We ran r2SCAN+rVV10 on CsHoS2 in P63/mmc and found that its volume per atom is 28.1 Å^3/atom.

We ran r²SCAN on Pt₃HgZn₂ in P4/mmm and found that its volume per atom is 15.3 Å^3/atom.

When Li₂B₂S₅ in Cmcm is calculated with r2SCAN+rVV10, the volume per atom is 19.2 Å^3/atom. When it is measured, the volume is 19.45 Å³/atom (diffraction).

We ran r2SCAN+rVV10 on LiPaP₂ in P2₁/c and found that its volume per atom is 19.1 Å^3/atom.

When NaBN in Pma2 is calculated with r2SCAN+rVV10, the volume per atom is 20.3 Å^3/atom.

When Ca₆Ni₂Si in P3̄m1 is calculated with r²SCAN, the volume per atom is 31.8 Å^3/atom.

When calcite-type FeBO3 in R-3c is calculated with r2SCAN+U, the volume per atom is 9.0 Å^3/atom. In the lab, it shows a volume of 8.95 Å³/atom (diffraction).

When SnP2O4F5 in P4/nnc is calculated with r2SCAN+rVV10, the volume per atom is 15.6 Å^3/atom.

We ran r²SCAN on Pb₂MgReO₆ in Fm3̄m and found that its volume per atom is 12.6 Å^3/atom.

We ran r2SCAN+rVV10 on Ca₂HgN in P3̄m1 and found that its volume per atom is 21.4 Å^3/atom.

When β-tin monosulfide in Cmcm is calculated with vdW-DF-cx, the volume per atom is 23.3 Å^3/atom. Experiment gives SnS (Pnma) a volume of 24.19 Å³/atom (diffraction).

We ran r²SCAN on Pt(CN)2 in Cm and found that its volume per atom is 18.9 Å^3/atom.

When LiCuS in R-3m is calculated with HSE06, the volume per atom is 14.7 Å^3/atom.

We ran PBEsol on CsKS in Pnma and found that its volume per atom is 33.7 Å^3/atom.

We ran r²SCAN on strontium plumbate in R3c and found that its volume per atom is 14.9 Å^3/atom. In experiments on SrPbO3 (Pnma), the volume is 14.54 Å³/atom (diffraction).

We ran r²SCAN on dilithium hydrogen phosphate in Pnma and found that its volume per atom is 10.0 Å^3/atom.

When PbHfS₃ in R3c is calculated with r2SCAN+rVV10, the volume per atom is 23.6 Å^3/atom. In the lab, PbHfS3 (Pnma) shows a volume of 23.40 Å³/atom (diffraction).

When indium selenoiodide in R3m is calculated with HSE06+D3, the volume per atom is 32.9 Å^3/atom. In the lab, InSeI (I41/a) shows a volume of 36.45 Å³/atom (diffraction).

We ran vdW-DF3-opt2 on LaCdO₂I in Cmc2₁ and found that its volume per atom is 24.3 Å^3/atom.

We ran r²SCAN on trirutile LiTaWO₆ and found that its volume per atom is 11.3 Å^3/atom.

We ran r²SCAN on In₂SbTe in P4/mmm and found that its volume per atom is 29.0 Å^3/atom.

When cubic antiperovskite Na₃OCl is calculated with r2SCAN+rVV10, the volume per atom is 17.6 Å^3/atom. In the lab, Na3OCl (Pm-3m) shows a volume of 18.18 Å³/atom (diffraction).

We ran PBEsol on CaAu2 in P6/mmm and found that its volume per atom is 21.7 Å^3/atom. In experiments on CaAu2 (Imma), the volume is 21.88 Å³/atom (diffraction).

When NaTlRe₂O₈ in R3̄ is calculated with r2SCAN+rVV10, the volume per atom is 15.9 Å^3/atom.

When Li₂TlGaS₄ in I4̄ is calculated with r²SCAN, the volume per atom is 21.8 Å^3/atom.

When Sr4GeS5 in P21/m is calculated with r²SCAN, the volume per atom is 28.0 Å^3/atom.

When MgSb2O6 in P42/mnm is calculated with r²SCAN, the volume per atom is 11.2 Å^3/atom. When MgSb2O6 (P42/mnm) is measured, the volume is 10.97 Å³/atom (diffraction).

We ran r2SCAN+rVV10 on barium pyroborate in P1̄ and found that its volume per atom is 15.3 Å^3/atom.

We ran r²SCAN on NaTl2ScBr6 in Fm-3m and found that its volume per atom is 32.2 Å^3/atom.

When WPO4N in Pmc21 is calculated with r²SCAN, the volume per atom is 13.2 Å^3/atom.

When Pd2B in Pnnm is calculated with r²SCAN, the volume per atom is 12.7 Å^3/atom. In the lab, Pd2B (Pnnm) shows a volume of 12.47 Å³/atom (diffraction).

When TiCrH₄ in R3̄m is calculated with r²SCAN, the volume per atom is 7.0 Å^3/atom.